DFT results

| formula | symmetry | system | functional | result | lab value |
|---|---|---|---|---|---|
| Zn5TiZr4 | P4/mmm | - | r²SCAN | a-axis lattice constant 3.279 Å; cell length c 16.48 Å; mass per unit volume 6.932 g/cm^3; mean nearest-neighbour distance 2.825 Å; minimum distance between any two atoms 2.725 Å | - |
| rhombohedral graphite (C) | R-3m | Cl_C center, 1 in 50 | r2SCAN+rVV10 | a-axis lattice constant 2.467 Å; cell length c 10.18 Å | - |
| La2Zn3GaGe4 | C222 | Sr substituting for La, 1 in 6 | GGA-PBEsol | a-axis lattice constant 6.383 Å; lattice parameter b 6.387 Å; cell length c 9.702 Å; mean dopant-site bond length (CN = 18) 3.403 Å; ΔV/V (per-atom volumes) 0.401 % | - |
| Al3GaSb3As | R3m | - | r²SCAN | a-axis lattice constant 8.554 Å; cell length c 10.48 Å | - |
| V2Sr3O8 | R-3m | Ti_Sr center (10-fold site), 1 in 6 | HSE | a-axis lattice constant 5.622 Å; cell length c 19.48 Å; mean dopant-site bond length (CN = 10) 2.662 Å; ΔV/V (per-atom volumes) -3.155 % | - |
| ilmenite NbLiO3 | - | Fe_Li center, 1 in 8 | r²SCAN | a-axis lattice constant 5.213 Å; cell length c 14.14 Å; mean dopant-site bond length (CN = 6) 2.126 Å; ΔV/V (per-atom volumes) -0.458 % | - |
| Hg4CdTe5 | I-4 | - | r²SCAN | a-axis lattice constant 10.39 Å; cell length c 6.570 Å | - |
| Sn3ZrS4Se4 | C2/m | I_S center (next to 2 Sn and 1 Zr), 1 in 8 | r²SCAN | a-axis lattice constant 13.12 Å; lattice parameter b 7.593 Å; cell length c 7.730 Å; mean dopant-site bond length (CN = 3) 3.037 Å; ΔV/V (per-atom volumes) 3.315 % | - |
| CdZn2O3 | Pm | N substituting for O (site 4 of 6), 16.7% N | r²SCAN | a-axis lattice constant 5.843 Å; lattice parameter b 3.260 Å; cell length c 8.258 Å; mean dopant-site bond length (CN = 4) 2.048 Å; ΔV/V (per-atom volumes) -0.208 % | - |
| Sn3Au3Sr | Pmmn | - | r²SCAN | a-axis lattice constant 4.677 Å; lattice parameter b 7.577 Å; cell length c 9.538 Å; mass per unit volume 10.17 g/cm^3; mean nearest-neighbour distance 2.882 Å; minimum distance between any two atoms 2.775 Å | - |
| rocksalt SnTe | Fm-3m | Ca_Sn center, 1 in 16 | r²SCAN | a-axis lattice constant 6.378 Å; mean dopant-site bond length (CN = 6) 3.185 Å; ΔV/V (per-atom volumes) 0.309 % | - |
| TaPd2 | Immm | - | r²SCAN | a-axis lattice constant 2.875 Å; lattice parameter b 3.842 Å; cell length c 8.439 Å | a = 2.896, b = 3.79, c = 8.397 Å (diffraction, on the paper's own axes) |
| KTlS3 | Cc | - | HSE | a-axis lattice constant 7.263 Å; lattice parameter b 10.37 Å; cell length c 7.409 Å | - |
| Ga2In4PAs5 | C2 | Ti_In center (next to 3 As and 1 P), 1 in 12 | r²SCAN | a-axis lattice constant 5.882 Å; lattice parameter b 17.92 Å; cell length c 5.884 Å; mean dopant-site bond length (CN = 4) 2.512 Å; ΔV/V (per-atom volumes) -0.659 % | - |
| fergusonite NbYO4 | - | Ru_Y center, 1 in 4 | HSE | a-axis lattice constant 6.992 Å; lattice parameter b 10.94 Å; cell length c 5.044 Å; mean dopant-site bond length (CN = 8) 2.318 Å; ΔV/V (per-atom volumes) -1.475 % | - |
| Ti4GeN3 | P63/mmc | C_N center (site 1 of 2), 5.56% C | r²SCAN | a-axis lattice constant 3.009 Å; cell length c 22.70 Å; mean dopant-site bond length (CN = 6) 2.121 Å; ΔV/V (per-atom volumes) 0.250 % | - |
| SrBa2SeO6 | Fm-3m | H_O center, 1 in 24 | r²SCAN | a-axis lattice constant 8.408 Å; average nearest-neighbor distance at the doped site 1.958 Å; ΔV/V (per-atom volumes) 1.076 % | - |
| RhCrHf2 | P4/mmm | - | r²SCAN | a-axis lattice constant 3.219 Å; cell length c 6.524 Å; mass per unit volume 12.58 g/cm^3; mean nearest-neighbour distance 2.794 Å; minimum distance between any two atoms 2.788 Å | - |
| SnTe2 | Pa-3 | - | GGA-PBEsol | a-axis lattice constant 7.473 Å; mass per unit volume 5.951 g/cm^3; mean nearest-neighbour distance 2.906 Å; minimum distance between any two atoms 2.787 Å | - |
| AlTa2Hf3C2 | Cm | - | GGA-PBEsol | a-axis lattice constant 5.449 Å; lattice parameter b 3.144 Å; cell length c 14.75 Å; mass per unit volume 12.46 g/cm^3; mean nearest-neighbour distance 2.399 Å; avg. distance from Al to its 12 NNs 3.030 Å | - |
| cubic perovskite CdRbF3 | - | In_Cd center, 1 in 7 | r²SCAN | a-axis lattice constant 4.439 Å; mean dopant-site bond length (CN = 6) 2.130 Å; ΔV/V (per-atom volumes) 0.772 % | - |
| Ni3V | P63/mmc | - | r²SCAN | a-axis lattice constant 4.938 Å; cell length c 4.116 Å; mass per unit volume 8.674 g/cm^3; mean nearest-neighbour distance 2.464 Å; minimum distance between any two atoms 2.462 Å | - |
| SnTi2 | P63/mmc | Pd_Sn center, 16.7% Pd | r²SCAN | a-axis lattice constant 4.703 Å; cell length c 5.616 Å; mean dopant-site bond length (CN = 11) 2.848 Å; ΔV/V (per-atom volumes) -1.217 % | - |
| AlCu2 | - | (001) film, about 8 Å thick ({0001} on the underlying hexagonal axes) | GGA-PBEsol | a-axis lattice constant 4.416 Å; lattice parameter b 7.874 Å; mean nearest-neighbour distance 2.539 Å; thickness between the outermost atoms 6.645 Å | - |
| Cs2TeI4 | I4/mmm | Bi_Te center, 1 in 4 | r²SCAN | a-axis lattice constant 8.685 Å; cell length c 10.09 Å; mean dopant-site bond length (CN = 4) 3.089 Å; ΔV/V (per-atom volumes) 0.626 % | - |
| In2PAs | I212121 | Hg substituting for In (site 2 of 3), 1 in 16 | r²SCAN | a-axis lattice constant 5.986 Å; lattice parameter b 5.987 Å; cell length c 24.14 Å; mean dopant-site bond length (CN = 4) 2.600 Å; ΔV/V (per-atom volumes) -0.168 % | - |
| Co9MnV2 | P4/mmm | - | GGA-PBEsol | a-axis lattice constant 3.454 Å; cell length c 10.38 Å | - |
| La3NTe3 | C2/m | P substituting for Te (next to 5 La and 1 Te), 5.56% P | HSE | a-axis lattice constant 8.704 Å; lattice parameter b 13.11 Å; cell length c 7.880 Å; mean dopant-site bond length (CN = 6) 3.096 Å; ΔV/V (per-atom volumes) -1.190 % | - |
| SnS2 | R-3m | Se_Sn center (site 2 of 2), 1 in 12 | r2SCAN+D3(BJ) | a-axis lattice constant 3.652 Å; cell length c 53.53 Å; mean dopant-site bond length (CN = 6) 2.549 Å; ΔV/V (per-atom volumes) -0.531 % | - |
| Mg2Zn4S5Te | P3 | Al substituting for Mg (4-fold site), 1 in 6 | r²SCAN | a-axis lattice constant 6.884 Å; cell length c 6.421 Å; mean dopant-site bond length (CN = 4) 2.307 Å; ΔV/V (per-atom volumes) 0.008 % | - |
| ScY3O6 | R-3 | Al_Sc center (site 1 of 2), 1 in 4 | r²SCAN | a-axis lattice constant 9.422 Å; cell length c 10.79 Å; mean dopant-site bond length (CN = 6) 1.959 Å; ΔV/V (per-atom volumes) -2.002 % | - |
| In9Rh2Ba | P6/mmm | Pd_Rh center, 1 in 4 | r²SCAN | a-axis lattice constant 8.899 Å; cell length c 4.352 Å; mean dopant-site bond length (CN = 9) 2.822 Å; ΔV/V (per-atom volumes) 0.985 % | - |